Calculated properties

Task: estimate the RPBE result for the neutral titanium vacancy in TiWAl6 in P4/mmm, No. 123 (32-atom supercell).
Answer: average DOS within approximately ±0.4 eV of the Fermi level 0.397 states/eV per atom

Task: estimate the DFT-r2SCAN result for CdZn5S3Te3 in P3m1.
Answer: calculated maximum bandgap in the neighbourhood of the Fermi energy 0.226 eV and calculated energy of the lowest unoccupied state relative to the highest occupied state 0.226 eV

Task: estimate the DFT-PBE result for the (11-20) surface of Si3Ge2Sn in P3m1 (6.0 Å film, hydrogen-capped).
Answer: ionization energy 4.7 eV

Task: estimate the DFT-PBE result for the (11-20) surface plane of CrMnTe2 in P-3m1, No. 164 (6.3 Å slab).
Answer: average DOS within approximately ±0.2 eV of the Fermi level 0.695 states/eV per atom, spin polarisation near the Fermi level 20.11 % and maximum local spin moment 3.856 μ_B

Q: What does HSE06@PBE give for a two-dimensional crystal of BiInSe2Te in R3m, No. 160 (3 layers thick) (remark: doubtful)?
A: The E_vac − E_CBM is 4.7 eV.

Task: estimate the DFT-PBEsol result for Mg6SiSnGe in Imm2, No. 44 (remark: doubtful: it includes the strain energy of another functional's geometry).
Answer: ΔHf -0.2 eV atom⁻¹

Task: estimate the DFT-PBEsol result for the (11-20) surface plane of In2NP in P3m1, No. 156 (7.6 Å slab).
Answer: average nearest-neighbor distance ⟨dNN⟩ 2.205 angstrom, slab thickness between the outermost nuclei 6.897 angstrom and minimum atomic pair distance r_min 2.063 angstrom

Experimentally, PtSi (Pnma) has a formation enthalpy of -120 kJ/mol (298.15 K).
Task: estimate the DFT-PBE result for orthorhombic PtSi (remark: doubtful: it includes the strain energy of another functional's geometry).
Answer: ΔHf -0.7 eV atom⁻¹

Task: estimate the r²SCAN+D3(BJ) result for substitutional bismuth on the tellurium site in Hf2S2SeTe in P3m1, No. 156 (1 out of 4) (remark: doubtful).
Answer: average DOS within approximately ±0.4 eV of the Fermi level 0.215 states/eV per atom

Task: estimate the DFT-r2SCAN result for the (11-20) surface plane of ScY2AlO6 in P-6m2, No. 187 (3.5 Å slab).
Answer: E_vac − E_CBM 2.0 eV

Task: estimate the DFT (LDA) result for the (100) surface plane of Co2NiSi6 in I4/mmm, No. 139 (7.6 Å slab).
Answer: work function Φ 5.2 eV

Task: estimate the DFT (LDA) result for a two-dimensional crystal of Sn2S3Se in Cm, No. 8 (2 layers thick) (remark: doubtful).
Answer: CBM effective mass 0.35 m₀

Q: What does SCAN give for the neutral hafnium vacancy in HfTi3C2N2 in Pmm2, No. 25 (32-atom supercell, elemental reference states) (remark: doubtful: it includes the strain energy of another functional's geometry)?
A: The formation energy is 5.6 eV.

Task: estimate the DFT-PBE result for InGa3O6 in R3, No. 146 (remark: doubtful: it includes the strain energy of another functional's geometry).
Answer: ΔHf -1.7 eV atom⁻¹

Q: What does SevenNet-l3i5+D3(BJ) (machine-learned potential) give for the (10-11) surface plane of hexagonal La2O2S (9.3 Å slab)?
A: The γ_surf is 0.8 J/m^2.

Q: What does DFT (LDA) give for the (101) surface plane of Hf2Si in I4/mcm, No. 140 (4.0 Å slab)?
A: The average nearest-neighbor distance ⟨dNN⟩ is 2.676 angstrom, the slab thickness between the outermost nuclei is 2.462 angstrom and the minimum atomic pair distance r_min is 2.619 angstrom.

In experiments on FeSb2 (Pnnm), a = 5.833, b = 6.538, c = 3.197 Å (diffraction, on the paper's own axes) and the density is 8.27 g/cm³ (marcasite, from X-ray cell).
Task: estimate the DFT-PBEsol result for FeSb2 in Pnnm, No. 58.
Answer: lattice parameter along the a axis 5.774 angstrom, length of lattice vector b 6.428 angstrom, length of lattice vector c 3.119 angstrom, ρ 8.588 g/cm^3, average nearest-neighbor distance ⟨dNN⟩ 2.525 angstrom and minimum atomic pair distance r_min 2.525 angstrom

Q: What does DFT (LDA) give for Nb4CN in P21/m?
A: The average DOS within approximately ±0.4 eV of the Fermi level is 0.446 states/eV per atom.

Task: estimate the DFT-HSE06 result for the (010) surface plane of Mg4Se3Te in Cm, No. 8 (10.7 Å slab).
Answer: calculated lowest direct bandgap 3.351 eV

Q: What does DFT-PBE give for Ga2BAl3N6 in P31m, No. 157?
A: The atomic volume is 10 Å³ per atom.

Task: estimate the DFT-PBEsol result for GeC3Si12 in Pm, No. 6.
Answer: ρ 2.875 g/cm^3, average nearest-neighbor distance ⟨dNN⟩ 2.108 angstrom, lattice parameter along the a axis 6.157 angstrom, length of lattice vector b 3.530 angstrom, length of lattice vector c 12.03 angstrom and angle β between the conventional lattice vectors a and c 99.97 °

Q: What does DFT-PBEsol give for Na5LiCl4Br2 in C2?
A: The bulk modulus B is 25 GPa.

Task: estimate the DFT-r2SCAN result for AgCuS in Cmcm, No. 63.
Answer: ΔHf -0.2 eV atom⁻¹

Q: What does DFT-PBE give for Cd4SSe2Te in P3m1, No. 156?
A: The lattice parameter along the a axis is 4.411 angstrom and the length of lattice vector c is 14.43 angstrom.